We ran DFT (PBEsol) on BiY4La4Sb3 in #107 and found that its formation enthalpy is -0.86 eV per atom.
When a neutral Zn antisite on the Mg site in ordered Mg0.5Zn0.5S in #33 (32 atoms/cell) is calculated with DSH, the calculated largest gap near EF is 4.651 eV and the calculated energy gap between occupied and unoccupied states is 4.651 eV.
When Si substituting for Ga in Ca2IrGaO6 in C2/m (1 in 4) is calculated with DFT (r2SCAN), the a-axis lattice constant is 9.315 Å, the unit-cell edge length b is 5.362 Å, the cell parameter along the c axis is 5.431 Å, the mean dopant–neighbour distance over the 6 closest atoms is 1.820 Å and the volume change per atom is -1.962 %.
When Hf2STe3 in C2/m is calculated with HSE06+D3(BJ) (remark: doubtful: it includes the strain energy of another functional's geometry), the formation enthalpy is -1.16 eV per atom.
When Sn2Ge3Se2Te3 in #160 is calculated with hybrid DFT (HSE06), the calculated largest gap near EF is 0.413 eV and the calculated energy gap between occupied and unoccupied states is 0.413 eV.
We ran DFT (r2SCAN) on a Si dopant on a P site in GaB4P4Sb in #82 (sublattice concentration 1/16) and found that its a-axis lattice constant is 7.672 Å, its cell parameter along the c axis is 4.870 Å, its mean dopant–neighbour distance over the 3 closest atoms is 2.037 Å and its volume change per atom is 0.413 %.
When the (101) surface of paratellurite (TeO2) (12.2 Å thick film) is calculated with HISS, the calculated minimum direct band gap is 4.320 eV. Measurements on bulk TeO2 (alpha-TeO2 (paratellurite), P41212) find a smallest direct gap of 3.79 eV (powder, diffuse reflectance spectroscopy).
We ran r2SCAN+D3(BJ) on a Te dopant on a S site in 2H-SnS2 in #164 (sublattice concentration 1/18) and found that its a-axis lattice constant is 3.683 Å, its cell parameter along the c axis is 6.044 Å, its mean dopant–neighbour distance over the 3 closest atoms is 2.849 Å and its volume change per atom is 3.168 %.
When a neutral Ag antisite on the Hf site in ZnAgHf in #129 (24 atoms/cell) is calculated with DFT (r2SCAN), the mean outward displacement of first-shell atoms from the defect site is -0.038 Å and the largest atomic shift in the host crystal is 0.160 Å.
We ran HISS on Ti3GeO8 in P2 and found that its calculated largest gap near EF is 4.550 eV and its calculated energy gap between occupied and unoccupied states is 4.550 eV.
We ran HISS on W substituting for Ta (site 1 of 4) in Ta5Mo3 in I4mm (1 in 20) and found that its DOS within ~0.4 eV of EF is 0.685 states/eV per atom.
When a Ca dopant on a La site in Cu2LaSrSb2 in #164 (sublattice concentration 1/4) is calculated with BLYP, the DOS within ~0.4 eV of EF is 0.371 states/eV per atom.
When the (010) Ru3TaTi2 surface in #65 (6.5 Å thick film) is calculated with DFT (PBEsol), the E_surf is 2.66 J/m^2.
When the (010) SnZnBa2 surface in #11 (12.0 Å thick film) is calculated with PET-OMat-S (machine-learned potential), the E_surf is 0.44 J/m^2.
When the (110) CuNi2 surface in #15 (10.7 Å thick film) is calculated with WC, the work function is 4.34 eV.
When a W dopant on a Ta site in TaAs in #109 (sublattice concentration 1/18) is calculated with DFT (r2SCAN), the a-axis lattice constant is 3.435 Å, the cell parameter along the c axis is 11.72 Å, the mean dopant–neighbour distance over the 6 closest atoms is 2.591 Å and the volume change per atom is -0.474 %.
We ran DFT (PBEsol) on a (010) slab of GaIn2Mg3 (~14 Å thick ({110} of the parent tetragonal lattice)) (remark: doubtful) and found that its DOS within ~0.2 eV of EF is 0.420 states/eV per atom.
When a nanosheet of Mn2CdBr6 is calculated with DFT (r2SCAN), the max. atomic spin moment ms is 4.503 Bohr magnetons.
We ran r2SCAN+SOC on Sc3Au2Al2Zn2 in Cm (remark: doubtful: the cell and its end members may not have kept one structure) and found that its mixing energy relative to Sc3Au2Zn4 and Sc3Au2Al4 in the C2/m structure is -10.74 meV atom⁻¹.
When the (111) IrMn3 surface in #221 (6.2 Å thick film) is calculated with rev-vdW-DF2 (remark: doubtful: it includes the strain energy of another functional's geometry), the E_surf is 2.68 J/m^2.
When Ca11Sr in #123 is calculated with optB86b-vdW, the DOS within ~0.4 eV of EF is 1.209 states/eV per atom.
When InCu4Mn in #186 is calculated with DFT (r2SCAN), the atomic volume is 13.7 Å³ per atom.
We ran mBEEF on Sn3Nb4 in #139 and found that its DOS within ~0.2 eV of EF is 0.649 states/eV per atom.
We ran mBEEF on a neutral O vacancy in Ag2PO4 in I4/mmm (28-atom cell) and found that its DOS within ~0.4 eV of EF is 0.329 states/eV per atom.